| Formula | Symmetry | Case | Functional | Atomic volume [Å^3/atom] | experiment |
|---|---|---|---|---|---|
| SiSn | P63mc, no. 186 | started as P63mc (form 1) | LDA | 25.8 | - |
| wurtzite AlAs | - | -1.5% biaxial strain in the (0001) plane | GFN1-xTB (tight binding) | 21.2 | unstrained AlAs (F-43m): volume = 22.67 Å³/atom (diffraction) |
| Ti3VO8 | Immm | +1% uniaxial strain along [010] | CHGNet 0.3.0 (machine-learned potential) | 10.7 | - |
| ScInSi2O7 | C2/c, no. 15 | - | SevenNet-0 (machine-learned potential) | 12.1 | - |
| Ba2ZrTiO6 | P4/mmm | +1.2% biaxial strain in the (001) plane | rigid-ion Morse (force field) | 14.0 | - |
| Ag3Cu3Sn2 | Pm, no. 6 | +1.5% biaxial strain in the (001) plane | MACE-MPA-0 (machine-learned potential) | 17.2 | - |
| TiNbCSi | R3m, no. 160 | - | PBE | 13.7 | - |
| CuW3 | Fm-3m, no. 225 | - | PW91 | 15.3 | - |
| TiSnS4 | I-4 | -3% uniaxial strain along [001] | r2SCAN | 27.2 | - |
| In2Ga2As3P | P3m1, no. 156 | +2% biaxial strain in the (10-10) plane | GFN1-xTB (tight binding) | 25.4 | - |
| Zn5Se4Te | I-4m2, no. 119 | - | PET-OMAD-S (machine-learned potential) | 23.5 | - |
| rock-salt PbSe | - | - | WC | 28.3 | volume = 28.67 Å³/atom (298 K, diffraction) |
| Co2InNi | Cmmm, no. 65 | - | MACE-MPA-0 (machine-learned potential) | 13.3 | - |
| VTaC2 | P-6, no. 174 | - | PBEsol | 10.5 | - |
| MgZnO2 | R-3m, no. 166 | +1.5% biaxial strain in the (0001) plane | PBE | 10.1 | - |
| ZrGeSi | F222, no. 22 | - | r2SCAN | 17.3 | - |
| cubic elpasolite Cs2LiLaBr6 | - | - | PBE | 37.4 | - |
| Ga4SeS3 | P3m1, no. 156 | - | PBE+D3(BJ) | 22.2 | - |
| Mg2CdZn3Se6 | P3m1, no. 156 | -1% biaxial strain in the (11-20) plane | PBEsol | 24.3 | - |
| AgCuO | Cmme, no. 67 | at 10 GPa | PET-OMAD-S (machine-learned potential) | 12.4 | - |
| Pb2ZrTiO6 | P4mm, no. 99 | -0.8% biaxial strain in the (001) plane | PBEsol | 13.4 | - |
| Y3In5N8 | Cmm2, no. 35 | -1.2% biaxial strain in the (001) plane | PET-OMAD-S (machine-learned potential) | 13.0 | - |
| InGaNAs | R3m, no. 160 | +2% biaxial strain in the (11-20) plane | LDA | 18.4 | - |
| MgCd2PAs | P3m1 | +1.2% uniaxial strain along [11-20] | PBEsol | 21.0 | - |